Crystal, Space group, System, Theory, Remark, ω_max(Γ) [cm^-1], experiment
CsNa2Bi, Pmmn, P = 3 GPa, HSE06, doubtful: the result may have an error that comes from the set-up or the analysis; without LO-TO splitting, 176, -
H2HgNCl, Pmma, "+1% strain along [010], no Poisson relaxation", rVV10, without LO-TO splitting, 3237, -
CoNiZn2, P4/mmm, -, optB88-vdW, without LO-TO splitting, 272, -
In4P2AsSb, I-42m, -, GFN1-xTB (tight binding), without LO-TO splitting, 322, -
chalcopyrite MgSiAs2, I-42d, -3% biaxial strain in the (001) plane, HSE06, without LO-TO splitting, 408, -
Ge2BiGaSe5, Cm, at the lattice parameters of Ge2BiSbSe5, PET-OMat-S (machine-learned potential), without LO-TO splitting, 236, -
Zr2SnS6, P-3m1, -, rVV10, without LO-TO splitting, 336, -
beta-TaNO, -, "(001) biaxial strain, ε = +2%", PBEsol, without LO-TO splitting, 796, "unstrained TaNO (P21/c): highest zone-centre phonon 835 cm⁻¹ (powder, Raman at ambient conditions)"
In4AlAs4Sb, R3m, -, r2SCAN, without LO-TO splitting, 354, -
monoclinic BaBiO3, C2/m, -, SevenNet-l3i5 (machine-learned potential), without LO-TO splitting, 461, "highest zone-centre phonon 570 cm⁻¹ (monoclinic distorted perovskite, Raman scattering)"
ZrAs2O6F2, P-3m1, -, rVV10, without LO-TO splitting, 951, -
Ti2Pt2GeSi, R3m, -, SevenNet-l3i5 (machine-learned potential), without LO-TO splitting, 288, -
4H-Ag, P63/mmc, -, r2SCAN, without LO-TO splitting, 168, -
In4N3Sb, P3m1, on the lattice of In4N3As, PET-OMat-S (machine-learned potential), without LO-TO splitting, 516, -
TaNiSi4, R-3m, -, PBEsol, without LO-TO splitting, 415, -
antiperovskite Mn4N, -, P = 12 GPa, PBEsol, without LO-TO splitting, 707, -